1. GaSbSe$_{5}$Sn (P$\bar{1}$, #2): r2SCAN+rVV10 formation enthalpy -0.5 eV per atom
2. B2 IrSc: r2SCAN formation enthalpy -1.1 eV per atom [measured: formation enthalpy = -180 kJ/mol (give or take 0.031, by direct synthesis calorimetry)]
3. AsHfLaO$_{6}$ (P2$_{1}$/c, #14): r2SCAN+rVV10 formation enthalpy -3.0 eV per atom
4. PbS$_{2}$Sn (R$\bar{3}$m, #166): r2SCAN+rVV10 formation enthalpy -0.5 eV per atom
5. NiGe6 (P21): r2SCAN formation enthalpy 0.0 eV per atom
6. CuFeMgO$_{3}$ (P2$_{1}$/c, #14): r2SCAN+U formation enthalpy -1.9 eV per atom
7. BiO$_{4}$Sm (P2$_{1}$/c, #14): r2SCAN formation enthalpy -2.1 eV per atom
8. Au$_{2}$CoTe$_{5}$ (P$\bar{1}$, #2): r2SCAN+rVV10 formation enthalpy -0.1 eV per atom
9. B$_{2}$CoFe$_{3}$ (Fmm2, #42): r2SCAN+rVV10 formation enthalpy -0.2 eV per atom
10. IrMnNiSnV$_{4}$ (Pmmm, #47): r2SCAN formation enthalpy -0.3 eV per atom
11. Ga$_{3}$P$_{2}$Rh (Cmc2$_{1}$, #36): r2SCAN+rVV10 formation enthalpy -0.3 eV per atom
12. Fe$_{11}$Nb$_{5}$WZr$_{2}$ (P$\bar{6}$m2, #187): r2SCAN formation enthalpy 0.0 eV per atom
13. Cu$_{2}$HoO$_{4}$ (C2/c, #15): HSE06 formation enthalpy -1.7 eV per atom
14. Cr$_{4}$LiNiS$_{8}$ (F$\bar{4}$3m, #216): r2SCAN formation enthalpy -1.0 eV per atom
15. CuGe2Sb2 (P-3m1): r2SCAN+rVV10 formation enthalpy 0.1 eV per atom
16. GaS$_{3}$Sr (Pbca, #61): r2SCAN formation enthalpy -1.4 eV per atom
17. SiZr$_{6}$ (Cmme, #67): r2SCAN formation enthalpy -0.3 eV per atom
18. BNiTa (P$\bar{6}$2m, #189): r2SCAN formation enthalpy -0.6 eV per atom
19. Al$_{2}$FeGe (P6$_{3}$/mmc, #194): r2SCAN formation enthalpy -0.1 eV per atom
20. MnMoRh$_{6}$ (P$\bar{6}$m2, #187): r2SCAN+rVV10 formation enthalpy -0.2 eV per atom
21. CuNi$_{4}$Pd$_{4}$ (I4/mmm, #139): r2SCAN formation enthalpy 0.0 eV per atom
22. HfMoSnTe$_{6}$ (P1, #1): r2SCAN+rVV10 formation enthalpy -0.4 eV per atom
23. HfInS$_{5}$Sc (P6$_{3}$mc, #186): r2SCAN+rVV10 formation enthalpy -1.5 eV per atom
24. Cu$_{3}$O$_{6}$V (P$\bar{1}$, #2): HSE06 formation enthalpy -1.2 eV per atom